DFT results

When TaC (Fm-3m) is measured, the volume is 11.04 Å³/atom (diffraction). Within DFT-PBE, cubic TaC is found to have a cell volume per atom of 11.1 Å3/atom.
Within DFT-PBE, Hf4ZrN5 [I4/mmm] is found to have an E_f of -1.86 eV/atom.
In the lab, GaS (P63/mmc) shows a volume of 21.57 Å³/atom (diffraction). GaS [Fm-3m, No. 225] was studied in DFT (LDA), where its cell volume per atom equals 16.9 Å3/atom.
Within DFT-PBE, hcp Fe ((10-10) in-plane biaxial strain of +2.25%, no out-of-plane cell relaxation) (remark: doubtful) is found to have a softest optical mode frequency at q = 0 (negative if unstable) of 215.9 cm^-1.
Experiment gives MoAl2 (phase not stated) a band gap of 0 eV (metallic, no gap). MoAl2 [I4/mmm] was studied in DFT (LDA), where its computed electronic band gap equals 0.00 eV.
AgHF2 [R-3m] (on the lattice of NaHF2) was studied in HSE06@PBE, where its computed electronic band gap equals 3.38 eV.
Within DFT (LDA), Sn2ZrTiO6 [Pmm2, No. 25] is found to have a cell volume per atom of 13.1 Å3/atom.
Within DFT (LDA), Al3PAs2 [Imm2, No. 44] is found to have a cell volume per atom of 21.5 Å3/atom.
Within DFT (r2SCAN), HfZr3O8 [C222] is found to have an E_f of -3.79 eV/atom.
Within DFT-PBEsol, Co2MoAl [Fm-3m, No. 225] is found to have a crystallographic density D_x of 8.131 g/cm³, an average nearest-neighbor distance of 2.518 Å, a lattice parameter a of 5.816 Å and an average of the 8 shortest interatomic distances from the Mo site of 2.518 Å.
Within r²SCAN0, Al2PAs [R3m, No. 160] is found to have a computed electronic band gap of 2.94 eV.
ZnTe (biaxial ε_∥ = +1.5%, (110) plane) was studied in bond-order (force field), where its elastic strain energy equals 3.462 meV atom⁻¹ and its mean in-plane stress (negative in compression) equals 1.323 GPa.
LiInO2 [P-6m2, No. 187] was studied in MACE-MPA-0 (machine-learned potential), where its shear modulus (VRH average) equals 39.93 GPa, its polycrystalline Young's modulus (Hill) equals 107.7 GPa, its Poisson's ratio (Voigt–Reuss–Hill average) equals 0.348, its longitudinal acoustic velocity (polycrystalline average) equals 5.871 km/s, its transverse acoustic velocity v_T in polycrystalline form equals 2.835 km/s and its elastic Debye temperature θ_D equals 405.1 K.
A two-dimensional crystal of CuBr was studied in DFT (LDA), where its ionization energy equals 5.46 eV.
Measurements on Li3Sb (Fm-3m) find a volume of 17.75 Å³/atom (diffraction). Within DFT-PBEsol, cubic Li3Sb is found to have a cell volume per atom of 17.2 Å3/atom.
Within DFT (r2SCAN), HfNb5Ti4Si6 [Amm2, No. 38] (remark: doubtful: it includes the strain energy of another functional's geometry) is found to have an E_f of -0.74 eV/atom.
As measured, unstrained RuSi0.5Ge0.5 (alloy, P213) has a band gap of 0.2 eV (electrical transport). Within optB86b-vdW, Ru2GeSi [P21] (+1.6% uniaxial strain along [010]) (remark: doubtful: the gap is so narrow that the bands may be crossed or inverted) is found to have a computed electronic band gap of 0.07 eV.
BaAlS2F [P4/mmm, No. 123] was studied in DFT-PBEsol (remark: doubtful), where its D(E) averaged from about 0.2 eV below to about 0.2 eV above E_F equals 0.014 states/eV per atom.
VRuSi [F-43m, No. 216] was studied in DFT (LDA), where its softest optical mode frequency at q = 0 (negative if unstable) equals 207.5 cm^-1.
AuAgPb3 [C2] was studied in MACE-MPA-0 (machine-learned potential), where its E_f equals 0.01 eV/atom.
TaNb3N4 [P-6m2, No. 187] (biaxial ε_∥ = +1%, (10-10) plane) was studied in MACE-MPA-0 (machine-learned potential), where its elastic strain energy equals 4.389 meV atom⁻¹ and its mean in-plane stress (negative in compression) equals 6.411 GPa.
Within PET-OMat-S (machine-learned potential), CoSe [P63/mmc, No. 194] (-1.2% [0001] uniaxial strain) (remark: without LO-TO splitting) is found to have a top zone-centre optical mode of 238 cm^-1.
A two-dimensional crystal of Cu2TeS4 was studied in HSEsol (remark: doubtful: the step to a band edge, which was taken from another method's bands, may not hold here), where its computed lowest direct bandgap equals 1.418 eV.
Within DFT (r2SCAN), ZnRuPBi [R3m, No. 160] (remark: doubtful: it includes the strain energy of another functional's geometry) is found to have an E_f of 0.09 eV/atom.